Simulation summary

When BaMn2N2 (Immm) is calculated with DFT (r2SCAN), the compression modulus is 89 GPa.

When V₁₄Mn₁₁C₁₀ (I4/m) is calculated with DFT (r2SCAN), the compression modulus is 160 GPa.

When ZrTi₃CrMn₃Fe₄ (Cm) is calculated with DFT (r2SCAN), the compression modulus is 108 GPa.

We ran DFT (r2SCAN) on Mn2FeN2 (I4/mmm) and found that its compression modulus is 147 GPa.

When Sr₈Ti₅Re₃O₂₄ (Pm3̄m) is calculated with r2SCAN+U, the compression modulus is 192 GPa.

We ran r2SCAN+rVV10 on LiZrNTe (P3m1) and found that its compression modulus is 82 GPa.

When CoRu2 (P-3m1) is calculated with DFT (PBEsol), the compression modulus is 299 GPa.

We ran r2SCAN+rVV10 on SrSi2-type BaSi₂ and found that its compression modulus is 59 GPa. In the lab, BaSi2 (Pnma) shows a bulk modulus of 27.94 GPa (powder, high-pressure X-ray diffraction).

When CmCo2 (I41/amd) is calculated with DFT (r2SCAN), the compression modulus is 105 GPa.

We ran DFT (r2SCAN) on K6Be4O(CO3)6 (R-3) and found that its compression modulus is 31 GPa.

We ran r2SCAN+U on CrOsO₄ (I4₁md) and found that its compression modulus is 237 GPa.

We ran r2SCAN+U on Li₂FeF₄ (Pmmm) and found that its compression modulus is 51 GPa.